Computed values

Q: What does SevenNet-0 (machine-learned potential) give for Zn₄S₃Te in No. 8 (biaxial ε∥ = -2%, (001) plane)?
A: The atomic volume is 22.1 Å³ per atom.

Task: estimate the Stillinger-Weber (force field) result for wurtzite ZnS in P63mc (+2% biaxial strain in the (10-10) plane).
Answer: atomic volume 20.1 Å³ per atom
When unstrained ZnS (P63mc) is measured, the volume is 19.81 Å³/atom (diffraction).

Task: estimate the PBEsol result for tetragonal ZrO₂ (biaxial ε∥ = +2.4%, (001) plane).
Answer: atomic volume 11.5 Å³ per atom
As measured, unstrained ZrO2 (P42/nmc) has a volume of 11.16 Å³/atom (diffraction).

Q: What does PBE give for PrO₂ in No. 225?
A: The atomic volume is 15.6 Å³ per atom.
Experiment gives it a volume of 13.08 Å³/atom (diffraction).